Calculated properties

HSE06 gives a Li-for-Hg substitution in ordered Cd0.4Hg0.4Zn0.2S (space group F222, No. 22) (1 out of 6) a theoretical largest gap near E_F of 1.696 eV and a theoretical HOMO-LUMO energy gap ΔE_HL of 0.000 eV.

PBEsol gives Ag2CaC2O6 (space group R-3, No. 148) a theoretical largest gap near E_F of 1.386 eV and a theoretical HOMO-LUMO energy gap ΔE_HL of 1.386 eV.

r²SCAN gives a neutral Zn-on-Cd antisite defect (next to 3 S and 1 Te) in ordered Cd0.5Zn0.5S0.75Te0.25 (space group Pm, No. 6) (32-site supercell) a theoretical largest gap near E_F of 1.169 eV and a theoretical HOMO-LUMO energy gap ΔE_HL of 1.169 eV.

rVV10 predicts that a neutral Ar interstitial in LiRhSe2 (space group P-3m1) (36-atom cell) has a theoretical largest gap near E_F of 0.309 eV and a theoretical HOMO-LUMO energy gap ΔE_HL of 0.309 eV.

LDA gives BiCu2YO2Se2 (space group P4mm, No. 99) a theoretical largest gap near E_F of 0.253 eV and a theoretical HOMO-LUMO energy gap ΔE_HL of 0.253 eV.

HLE17 gives a Sn-for-Al substitution in yttrium scandium aluminum oxide YSc2AlO6 (space group R3, No. 146) (1 out of 4) a theoretical largest gap near E_F of 2.896 eV and a theoretical HOMO-LUMO energy gap ΔE_HL of 0.743 eV.

LDA gives a neutral O vacancy (next to 3 Cd, 1 Mg and 2 Zn) in MgCd2ZnO4 (space group C2/m) (32-atom cell) a theoretical largest gap near E_F of 0.820 eV and a theoretical HOMO-LUMO energy gap ΔE_HL of 0.820 eV.

r²SCAN gives a Li-for-Fe substitution in rhombohedral FeBiO3 (1 out of 8) a theoretical largest gap near E_F of 0.732 eV and a theoretical HOMO-LUMO energy gap ΔE_HL of 0.000 eV.

HSE06 predicts that a neutral Sn vacancy (site 2 of 2) in HfSn3O8 (space group Immm) (24-atom cell) (remark: doubtful) has a theoretical largest gap near E_F of 1.426 eV.

HSE06 gives a Ga-for-Si substitution in ordered ZnGe0.5Si0.5As2 (space group I-42m, No. 121) (1 out of 4) a theoretical largest gap near E_F of 0.451 eV and a theoretical HOMO-LUMO energy gap ΔE_HL of 0.000 eV.

HSE12s gives RuCs2Cl2Br4 (space group I4/mmm, No. 139) (remark: doubtful) a theoretical largest gap near E_F of 1.992 eV and a theoretical HOMO-LUMO energy gap ΔE_HL of 1.992 eV.

HSE12s predicts that an In-for-Sb substitution in tetradymite-type Sb2SeTe2 (1 out of 14) has a theoretical largest gap near E_F of 0.615 eV and a theoretical HOMO-LUMO energy gap ΔE_HL of 0.615 eV. In experiments on undoped Sb2SeTe2 (R-3m), the band gap is 0.34 eV (296 K, optical transmission).

rMS-RPBEl gives the neutral In vacancy (next to 3 N and 1 P) in Al2In2NP3 (space group P3m1, No. 156) (32-site supercell) (remark: doubtful: the moment doesn't fit the electron count, so bands are partly filled on this k-mesh) a theoretical largest gap near E_F of 0.452 eV and a theoretical HOMO-LUMO energy gap ΔE_HL of 0.000 eV.

GW (G0W0 from r2SCAN) gives the neutral Mo vacancy in yttrium molybdenum nitride YMoN3 (space group Ama2, No. 40) (30-site supercell) (remark: doubtful) a theoretical largest gap near E_F of 1.148 eV.

HISS gives a neutral In-on-Al antisite (site 2 of 4) in InAl4P4As (space group R3m) (40-atom cell) a theoretical largest gap near E_F of 2.195 eV and a theoretical HOMO-LUMO energy gap ΔE_HL of 2.195 eV.

HSE06 gives a neutral Se interstitial in W2Se3Te (space group Pmm2) (24-atom cell) a theoretical largest gap near E_F of 1.009 eV and a theoretical HOMO-LUMO energy gap ΔE_HL of 1.009 eV.